DFT results

Crystal; Space group; Theory; Remark; Volume [Å³ per atom]; experiment
La4Ni3O10; Cmce; optB86b-vdW; -; 12.0; volume 12.16 Å³/atom (diffraction)
Ag7PbP3S12; P21/c; optB88-vdW; -; 21.9; volume 21.37 Å³/atom (293 K, diffraction)
spinel ZnCr2O4; -; DFT-PBEsol; -; 10.1; volume 10.32 Å³/atom (298 K, diffraction)
ThSi2-type BaGe2; I41/amd; HSEsol; -; 27.2; volume 27.76 Å³/atom (diffraction)
B3 BeSe; -; B3LYP; -; 17.6; -
alpha-BeSO4; -; vdW-DF-cx; -; 11.6; volume 11.59 Å³/atom (diffraction)
intermetallic Pd2ZrIn; Fm-3m; DFT-r2SCAN; -; 17.9; -
Cs3Bi2I6Cl3; P-3m1; B3LYP; it relaxed far from the starting structure; 49.8; -
chalcopyrite MnGeP2; -; revPBE+D3; D3 may have made this false; 19.0; -
chalcopyrite CuFeS2; -; BEEF-vdW; -; 18.6; volume 18.22 Å³/atom (diffraction)
LiSn2As2; R-3m; vdW-DF-cx; -; 23.1; -
Ba3InS4Cl; I4/mcm; vdW-DF2; -; 30.6; volume 27.93 Å³/atom (296 K, diffraction)